Computed values

With r2SCAN+U+rVV10, we obtain for monoclinic Br8 Co3 Tl2 (C2/m) an average volume per atom of 29.6 A^3/atom.
Calculations on monoclinic Cr1 Na1 O8 S2 (C2/m) with r2SCAN+U yield an average volume per atom of 12.0 A^3/atom.
With r2SCAN+rVV10, we obtain for SrThP2 (R-3m) an average volume per atom of 27.5 A^3/atom.
With r²SCAN, we obtain for monoclinic Au1 Bi3 Pd6 (C2/m) an average volume per atom of 19.9 A^3/atom.
With r²SCAN, we obtain for tetragonal La1 Mg2 Ru1 Sr1 (P4/mmm) an average volume per atom of 29.5 A^3/atom.
Calculations on Na4Pm3SmS8 (R-3m) with r²SCAN yield an average volume per atom of 24.0 A^3/atom.
With r²SCAN, we obtain for rhombohedral Ag1 Ni1 Pt2 Sc4 (R-3m) an average volume per atom of 17.7 A^3/atom.
With r²SCAN, we obtain for cubic Al20 V2 Y1 (Fd-3m) an average volume per atom of 16.2 A^3/atom. Experiment gives it a volume of 16.70 Å³/atom (diffraction).